With DFT-r2SCAN, we obtain for TiNbRu$_{4}$Al$_{2}$ intermetallic (#123) (biaxially strained by -1% in the (001) plane) a theoretical bandgap of 0.00 eV.
With DFT-PBEsol, we obtain for Hf2VN3 (Immm) (spins ferromagnetic) an enthalpy of formation of -1.60 eV atom⁻¹.
Calculations on a two-dimensional (2D) nanosheet of Ga$_{2}$STe$_{2}$ with DFT-PBE yield a DOS within ~0.2 eV of E$_{F}$ of 0.383 states/eV per atom.
With HSE06@PBE, we obtain for potassium tantalum niobium oxide (K$_{2}$TaNbO$_{6}$) (#5) a theoretical bandgap of 5.83 eV. Experimentally, KTa0.5Nb0.5O3 (alloy) has a band gap of 3.6 eV.
Calculations on a two-dimensional (2D) nanosheet of tungsten sulfide (WS$_{2}$) (biaxial strain ε$_{∥}$ = -1%) with GFN1-xTB (tight binding) (remark: without LO-TO splitting) yield a maximum zone-center phonon frequency (no LO-TO splitting) of 456 cm⁻¹.
With HSE06@PBE, we obtain for wurtzite GaP (P63mc) (+0.5% uniaxial strain along [1-100]) a theoretical bandgap of 2.10 eV. As measured, GaP (P63mc) has a band gap of 2.19 eV (nanostructure, film, 10 K, photoluminescence excitation).
Calculations on titanium carbide (Ti$_{4}$C$_{3}$) (#160) with DFT-PBEsol yield a density of 4.775 g/cc, an average distance from each atom to its closest neighbor of 2.082 Å, an a of 3.062 Å, a c lattice constant of 29.23 Å and a mean radius of the first coordination shell around the titanium site of 2.132 Å.
Calculations on Ti$_{2}$Si$_{3}$C$_{5}$ (#160) (biaxially strained by +2.4% in the (0001) plane) with DFT-r2SCAN yield a volume of 11.8 Å3/atom.
Calculations on CoNiSi2 (P21) (-1% uniaxial strain along [001]) with DFT (LDA) yield a volume of 10.5 Å3/atom.
With TPSS, we obtain for thallium manganese fluoride (TlMnF$_{3}$) (#221) (+2.25% strain along the [001] axis, no transverse cell relaxation) (remark: doubtful) a directionally averaged hole effective mass (harmonic mean) of 3.156 mₑ.
Calculations on CaCo2O4 (Pnma) with DFT-HSE06 yield a theoretical lowest direct band-gap energy E$_{dir}$ of 3.490 eV.
With DFT-PBEsol, we obtain for fluorite-type SrCl$_{2}$ (biaxially strained by +2% in the (001) plane) a density of 3.105 g/cc, an average distance from each atom to its closest neighbor of 3.020 Å, a shortest bond length from Sr to its first coordination sphere of 3.020 Å, a d$_{max}$ from Sr to its first coordination shell of 3.020 Å and a strain perpendicular to the (001) plane of -1.045 %. In experiments on unstrained SrCl2 (Fm-3m), the density is 3.05 g/cm³ (288 to 298 K).
Calculations on ordered TiS$_{0.75}$Se$_{1.25}$ (#156) with DFT-PBE yield a DOS within ~0.4 eV of E$_{F}$ of 0.294 states/eV per atom.
With PBE+D3, we obtain for Cu$_{3}$PSb (#187) a volume of 18.9 Å3/atom.
With DFT-PBE, we obtain for CdSbAlS4 (I-4) (at 4.5 GPa) a volume of 22.9 Å3/atom.
Calculations on ordered MoS$_{1.5}$Se$_{0.5}$ (#31) with GFN1-xTB (tight binding) (remark: doubtful: it relaxed to a cell whose proportions differ from the given one's by over 8%) yield a volume of 18.4 Å3/atom.
Calculations on hafnium zirconium tungsten sulfide (HfZrW$_{2}$S$_{8}$) (#12) with PET-OMAD-S (machine-learned potential) yield an enthalpy of formation of -1.02 eV atom⁻¹.
Calculations on gallium aluminum oxide (GaAlO$_{3}$) (#4) (under uniaxial strain of +0.75% in the [100] direction) with DFT-PBEsol yield a volume of 13.9 Å3/atom.
Calculations on potassium lutetium silver antimonide (KLuAg$_{8}$Sb$_{4}$) (#12) with PET-OMAD-S (machine-learned potential) yield a volume of 21.4 Å3/atom.
Calculations on ordered Mg$_{0.5}$Zn$_{0.5}$O (#156) (biaxially strained by +2% in the (0001) plane) with DFT (LDA) yield a m$_{e}$* of 0.24 mₑ.
Calculations on MgGeO$_{3}$ (#12) (biaxially strained by +1.5% in the (001) plane) with HSE06@PBE yield a theoretical lowest direct band-gap energy E$_{dir}$ of 4.325 eV. Measurements on unstrained MgGeO3 (Pbca) find an optical gap of 5.68 eV (polycrystal, 295 K, diffuse reflectance).
Calculations on t-Te with r2SCAN+D3(BJ) yield a frequency of the lowest Γ-point optical mode (negative values denote imaginary frequencies) of 89.25 cm⁻¹.
With MACE-MPA-0 (machine-learned potential), we obtain for niobium hafnium molybdenum carbide (NbHf$_{2}$MoC$_{4}$) (#35) a frequency of the lowest Γ-point optical mode (negative values denote imaginary frequencies) of 73.97 cm⁻¹.
With DFT-PBEsol, we obtain for a two-dimensional (2D) nanosheet of WMoS$_{2}$Se$_{2}$ (biaxial strain ε$_{∥}$ = +0.75%) a frequency of the lowest Γ-point optical mode (negative values denote imaginary frequencies) of 114.6 cm⁻¹.